Simulation summary

| crystal | symmetry | system | experiment | theory | result |
|---|---|---|---|---|---|
| gallium | P1̄ | - | Ga (Cmce): band gap = 0 eV (a metal, no gap) | DFT-PBEsol | theoretical bandgap energy 0.0 eV |
| YLu3Sb2Te2 | Cm | - | - | HISS | theoretical bandgap energy 0.0 eV |
| Nb6Mn4AgPd | I4/mmm | - | - | optB86b-vdW | volume per atom 15 Å³/atom |
| AuPd₂V | P4/mmm | - | - | DFT-HSE06 | volume per atom 15 Å³/atom |
| Br₅ClIn₂Mg₂ | I4/mmm | - | - | DFT-r2SCAN | reciprocal of the direction-averaged inverse hole effective mass 0.699 m_0; highest zone-center phonon frequency of the computed cell 281.8 cm⁻¹ |
| Fe2CoSi | I-4m2 | - | Fe2CoSi (F-43m): saturation moment per atom = 1.3 μB (polycrystal, 1.8 K, SQUID magnetometry) | optB88-vdW | net magnetization 1.2 μB/atom |
| Co2NbSi2 | I4/mmm | - | - | DFT-r2SCAN | volume per atom 13 Å³/atom |
| aluminium arsenate | P3₁21 | +0.75% (0001) biaxial strain | - | r2SCAN+rVV10 | theoretical minimum vertical band gap 5.011 eV |